DFT results

formula  space group  case  observed  method  remark  theoretical band gap [eV]
PtIn2GeO6  R3  -  -  vdW-DF2  -  0.7
C2H5N7O4  P21/c  pressurized to 1.5 GPa  -  DD-PBE0  -  4.5
NbW2S3Te3  Cm  +2.4% (100) biaxial strain  -  HSE06+D3(BJ)  -  0.0
beta-Mn2V2O7  C2/m  -  band gap 1.75 eV (beta, monoclinic thortveitite-like, powder, UV-vis diffuse reflectance)  PBEsol+U  -  0.8
ZnTe  F-43m  -  band gap 2.28 eV (298 K)  DD-PBE0  -  1.8
Cr2B  Fddd  +1.2% biaxial strain in the (001) plane  unstrained Cr2B (Fddd): band gap 0 eV (a metal, no gap)  HSE06 hybrid DFT  -  0.0
CoPd2  Immm  up-up-down-down magnetic structure  -  BEEF-vdW  -  0.0
Po3Bi2  R-3m  -  -  rev-vdW-DF2  -  0.0
C2I4O2Pt2  C2/c  +0.8% (010) biaxial strain  -  sX-LDA  -  2.1
FeMn2Si2  Immm  -  -  vdW-DF-cx  -  0.0
La2SnBr2  P-3m1  -  -  GW (G0W0 from HSE06)  -  0.5
LiYbSe2  R-3m  lattice fixed to that of LiYbS2  -  HSEsol  4f levels left out  1.6
K2CdSiS4  I-42m  lattice fixed to that of Ag2CdSiS4  -  DFT (PBEsol)  -  1.8
Pb5Sn2Te7  Immm  Immm order with 43% unlike pairs  -  HSE06 hybrid DFT  -  0.8
PbZn2SeTe2  P3m1  pressurized to 2 GPa  -  HSE06 hybrid DFT  -  0.5
C6H16ClIN2Zn  C2/c  -  -  r2SCAN+D3(BJ)  -  5.2
Ir2TeSeF2  P3m1  P3m1 ordering, 50% unlike pairs  -  HSE06 hybrid DFT  -  1.6
scheelite-type ScVO4  I41/a  -0.5% biaxial strain in the (001) plane  unstrained ScVO4 (I41/amd): optical gap 3.49 eV (77 K, lowest band of the luminescence excitation spectrum)  HSE06 hybrid DFT  -  4.1
WCo3Si5  I-4m2  +1.6% biaxial strain in (001), no Poisson relaxation  -  HISS+SOC  -  0.0
Na2ScSbSe4  P2/m  -  -  HSE06 hybrid DFT  -  1.8
Pd3AuIn5Sn3  Cm  -  -  HSE03  -  0.0
TiW2S2Se4  P3m1  -  -  vdW-DF3-opt1  -  0.0
NbMoS4  R3m  -  -  HISS  -  0.0
Fe7Ni3  C2/m  +2% uniaxial strain along [001]  -  HISS  -  0.0